Simulation summary

ordered MgSe0.4Te0.6 (C2/m, monoclinic), strained +1.12% in shear between [100] and [010] by GGA-PBE → mean NN distance 2.798 Å, shortest center-to-vertex distance in the Mg coordination polyhedron 2.719 Å, largest Mg–ligand distance in the first coordination shell 3.059 Å
Al3 Cu1 (P4/mmm, tetragonal) by PET-OMAD-S (machine-learned potential) → modulus of rigidity (Hill average) 38.74 GPa, VRH Young's modulus 101.8 GPa, relative energy vs. the P-3m1 polymorph -56.54 meV/atom, ν_VRH 0.313, polycrystalline P-wave velocity 5.885 km/s, polycrystalline transverse sound velocity 3.070 km/s
ordered Hf0.75Zr0.25Se2 (C2/m, monoclinic), -0.8% biaxial strain parallel to (100) by PBE+D3(BJ) → length of lattice vector a 25.17 Å, b 3.694 Å, unit-cell edge length c 6.385 Å, mass per unit volume 7.277 g/cm^3, mean NN distance 2.661 Å, shortest center-to-vertex distance in the Se coordination polyhedron 2.658 Å
Ag4 Sc1 (I4/m, tetragonal) by PET-MAD-S 1.6 (machine-learned potential) → mean atomic volume 17.9 Å³ per atom; vs lab value: volume = 17.58 Å³/atom (diffraction)
CdZn5S5Se (P3m1), +0.8% biaxial strain in the (10-10) plane by Stillinger-Weber (force field) → mean atomic volume 21.3 Å³ per atom
Sn1 Te2 Zn1, freestanding sheet, +3% in-plane biaxial strain by HSE06@PBE (remark: doubtful) → VBM depth below vacuum 5.88 eV
Nb2 Se5 (I4/mmm, tetragonal) by SevenNet-0 (machine-learned potential) → modulus of rigidity (Hill average) 14.81 GPa, VRH Young's modulus 40.44 GPa, single-crystal elastic constant C11 85.07 GPa, single-crystal elastic constant C12 62.83 GPa, single-crystal elastic constant C13 37.65 GPa, single-crystal elastic constant C33 46.78 GPa
Al1 Nb1 O4 (Cmmm, orthorhombic), +2.4% biaxial strain parallel to (010) by HSE06@PBE → calculated electronic band gap 3.43 eV